Co1 Mo1 Nb1 Ru1 (Pmmm), ε_biax = -1% in the (100) plane; GGA-PBEsol; a: 3.743 angstrom; unit-cell edge length b: 3.818 angstrom; unit-cell edge length c: 3.879 angstrom; volumetric mass density: 10.45 g/cm3; ⟨d_NN⟩: 2.673 angstrom; min. Co–1NN distance: 2.673 angstrom
Fe3 Si1 (Pm-3m); GGA-PBE; formation energy per atom: -0.25 eV atom⁻¹; vs experiment: Fe3 Si1 (Fm-3m): formation enthalpy -93.8 kJ/mol (298 K)
Ga1 In1 O3 (Cm), +1% strain applied along the [010] axis; r²SCAN; m_e*: 0.21 m_0
zinc-blende GaAs (F-43m); SCAN; volume: 22.7 Å³/atom; vs experiment: volume 22.59 Å³/atom (diffraction)
Hf1 O2 Pb1 S1 (Pmm2), at a pressure of 12 GPa; HSE06@PBE; calculated band gap: 1.75 eV
Ti2Ni2InP (R3m), on the lattice of Ti2Ni2AlP; GGA-PBE; bulk modulus B_0: 179 GPa
spinel MnIn2O4; r²SCAN; calculated band gap: 0.94 eV
Co2 Cr1 Fe1 N4 (Cm), ε_biax = -0.5% in the (001) plane; r²SCAN; D(E) averaged from about 0.2 eV below to about 0.2 eV above E_F: 0.686 states/eV per atom; ΔE vs. the undeformed cell: 0.490 meV atom⁻¹; mean in-plane stress σ_∥ (positive = tensile): -1.368 GPa